| compound | symmetry | system | functional | remark | result | lab value |
|---|---|---|---|---|---|---|
| B13N2 | R-3m | at 8 GPa | LDA | - | density of states within about 0.4 eV of the Fermi level 0.175 states/eV per atom | - |
| YCo4B | P6/mmm | - | r²SCAN | doubtful | volume 12.2 Å³/atom | volume 12.54 Å³/atom (diffraction) |
| CuAu-ordered GaAlAs2 | P-4m2 | - | PBE | - | density 4.330 g/cm³; mean distance to the nearest neighbour 2.483 Å; lattice constant a 4.061 Å; lattice constant c 5.733 Å; mean distance from the As site to its 4 nearest neighbours 2.486 Å | - |
| BiSbSe3 | R3m | R3m order with 50% unlike pairs | SevenNet-0+D3(BJ) (machine-learned potential) | - | volume 27.3 Å³/atom | - |
| RuPdGe2 | Pmn21 | -0.75% biaxial strain in the (100) plane | PBE | - | energy relative to the unstrained cell 1.566 meV/atom; mean in-plane stress, positive in tension -2.114 GPa | - |
| beta-tridymite SiO2 | P63/mmc | - | r²SCAN | doubtful: it includes the strain energy of another functional's geometry | energy of formation -2.91 eV/atom | SiO2 (phase not stated): formation enthalpy -910.7 kJ/mol (298 K) |
| InNbC2 | P63mc | under biaxial strain of -3% in the (0001) plane | GLLB-SC | - | hole mass (harmonic mean over directions) 1.030 m_e | - |
| SnSi5 | C2/m | - | PET-OMat-S (machine-learned potential) | without LO-TO splitting | top optical phonon 491 cm-1 | - |
| Cd2SeTe | Pmn21 | +6.75% [001]/[100] shear strain | Stillinger-Weber (force field) | - | energy relative to the unstrained cell 9.629 meV/atom; shear stress 1.463 GPa | - |
| rocksalt yttrium nitride | Fm-3m | - | PBEsol | - | longitudinal speed of sound in a polycrystal 7.599 km/s; transverse speed of sound in a polycrystal 4.665 km/s; elastic Debye temperature 632.3 K | - |
| Ga | Im-3m | - | PBE | - | density 6.034 g/cm³; mean distance to the nearest neighbour 2.921 Å; lattice constant a 3.373 Å; shortest distance from Ga to another atom 2.921 Å | Ga (orthorhombic, Cmce): density 5.9 g/cm³ (293 K) |
| Ge3Si | R3m | under biaxial strain of -2% in the (10-10) plane | PBE | without LO-TO splitting | top optical phonon 400 cm-1 | - |
| InSbSTe2 | - | two-dimensional crystal | PBEsol | - | calculated smallest direct gap 0.762 eV | - |
| ZrAlFe4 | Pmma | without spin polarization | PBEsol | - | density of states within about 0.4 eV of the Fermi level 1.571 states/eV per atom; energy relative to the ferromagnetic start 132.3 meV per Fe atom | - |
| FeCoPtNi | Pmmm | -2% uniaxial deformation along [010] | PBEsol | - | net moment 1.37 μB/atom | unstrained Fe0.25Co0.25Ni0.25Pt0.25 (alloy, Fm-3m): saturation moment per atom 1.464 μB (magnetization isotherm at 50 K) |
| SrMg2Bi2 | P-3m1 | - | PBE+D3(BJ) | - | calculated band gap 0.55 eV | - |
| cubic lead hafnate | Pm-3m | initialized in Pm-3m symmetry | MACE-MPA-0 (machine-learned potential) | - | volume 14.4 Å³/atom | PbHfO3 (Pbam): volume 14.10 Å³/atom (100 K, diffraction) |
| ZrPtS4 | C2/m | +1.6% uniaxial strain along [001] | rVV10 | - | lattice constant a 12.86 Å; lattice constant b 3.648 Å; lattice constant c 6.125 Å; density 5.323 g/cm³; mean distance to the nearest neighbour 2.488 Å; shortest distance from Zr to its first shell of neighbours 2.577 Å | - |
| Ag3P (silver phosphide) | P63/mmc | - | PBE | - | volume 18.0 Å³/atom | - |
| Ta2NbN3 | P3 | - | PBEsol | - | calculated band gap 0.00 eV | - |
| TaSiC2 | P3m1 | - | PET-OMat-S (machine-learned potential) | - | bulk modulus 194 GPa | - |
| ScAu2FeO4 | C2/m | - | PBE0 | - | net moment 0.00 μB/atom | - |
| GeSb2S4 | I-4m2 | - | WC | doubtful: it includes the strain energy of another functional's geometry | energy of formation -0.20 eV/atom | - |
| Ga3AsP2O12 | C2 | under biaxial strain of +0.8% in the (001) plane | CHGNet 0.3.0 (machine-learned potential) | - | energy relative to the unstrained cell 0.179 meV/atom; mean in-plane stress, positive in tension 0.226 GPa | - |
| YInAl2N4 | Pmmm | pressurized to 5 GPa | HSE06@PBE | - | calculated smallest direct gap 2.562 eV | - |
| WAs2 (tungsten diarsenide) | I4/mmm | - | PBE+D3(BJ) | doubtful: it relaxed to a cell whose proportions differ from the given one's by over 8% | volume 17.3 Å³/atom | - |
| Li4AgF5 | R-3m | - | PBE | doubtful | hole mass (harmonic mean over directions) 3.784 m_e | - |
| Li2Mg | Fd-3m | - | WC | - | calculated band gap 0.00 eV | - |
| NaLiH2 | P4/mmm | under biaxial strain of +1% in the (001) plane | PBE+D3(BJ) | - | hole mass (harmonic mean over directions) 0.681 m_e; energy relative to the unstrained cell 0.441 meV/atom; mean in-plane stress, positive in tension 0.722 GPa | - |
| RhCo4Ni | P3m1 | at 6 GPa | PBE | - | net moment 1.28 μB/atom | - |
| K4NiAs2 | Cmcm | - | PBE | - | largest spin moment on one atom 0.890 μB | - |
| Ti2SiGe | Pmmm | under biaxial strain of -1.5% in the (001) plane | PET-MAD-S 1.6 (machine-learned potential) | - | energy relative to the unstrained cell 5.486 meV/atom; mean in-plane stress, positive in tension -4.018 GPa | - |